DFT results

Compound, Symmetry, System, Method, Volume per atom [Å^3/atom], experiment
CuInGe2O6, R3, -, DFT (PBEsol), 10.8, -
rhombohedral Pb₅STe₄, R3̄m, -, AM05, 32.1, -
hexagonal tungsten diselenide, P6̄m2, biaxially strained by +1.5% in the (0001) plane, HSE06+D3, 21.3, unstrained WSe2 (P63/mmc): volume = 20.26 Å³/atom (diffraction)
Ca2CdZnSe4, Pmm2, -, DFT (PBEsol), 29.6, -
YZnPb, P63/mmc, -2.25% biaxial strain in the (11-20) plane, DFT (PBEsol), 22.6, -
cubic NbAg₃, Fm3̄m, -, DFT (PBEsol), 16.8, -
orthorhombic Sr₂CaBi₂, Cmc2₁, -, DFT (PBEsol), 36.7, -
orthorhombic SnZrO₃, Amm2, -, PET-OMat-S (machine-learned potential), 14.9, -